First-principles data

Crystal & Space group & System & experiment & Method & Remark & Result \\
\hline
CuIn$_{2}$ & Fm$\bar{3}$m & +1.6% strain along the [001] axis, no transverse cell relaxation & - & PBEsol & - & average nearest-neighbour interatomic distance 2.726 Å; minimum first-shell distance around In 2.726 Å; maximum distance from In to its first-shell neighbors 2.726 Å \\
Pb$_{3}$S$_{2}$Se & I4/mmm & under biaxial strain of -0.5% in the (001) plane & - & PBEsol & - & lowest zone-center optical phonon frequency (negative if imaginary) 30.47 cm^-1 \\
GeSi$_{3}$O$_{8}$ & C2/m & under biaxial strain of +1% in the (100) plane, other dimensions fixed & - & PBE & doubtful & elastic strain energy 3.123 meV/atom \\
GaNiSm$_{3}$S$_{7}$ & P6$_{3}$ & - & - & PBE & - & volume per atom 21.3 Å³ per atom \\
magnesium metagermanate (MgGeO$_{3}$) & R32 & - & - & SevenNet-0+D3(BJ) (machine-learned potential) & - & Hill shear modulus 90.66 GPa; E$_{VRH}$ 231.5 GPa; second-order elastic constant C$_{11}$ 301.6 GPa; second-order elastic constant C$_{12}$ 133.5 GPa; second-order elastic constant C$_{13}$ 96.04 GPa; second-order elastic constant C$_{33}$ 302.9 GPa \\
titania (TiO$_{2}$) & P3$_{2}$21 & under biaxial strain of +1.6% in the (0001) plane & unstrained TiO2 (P42/mnm): volume 10.41 Å³/atom (diffraction) & Buckingham (force field) & - & volume per atom 21.5 Å³ per atom \\
NiNbGe$_{2}$Si$_{2}$ & C2 & - & - & PBE & - & formation enthalpy 0.01 eV atom⁻¹ \\
CaMn3Zr4O12 & Im-3 & - & - & PBE+U & - & maximum atom-resolved spin moment 4.600 μB \\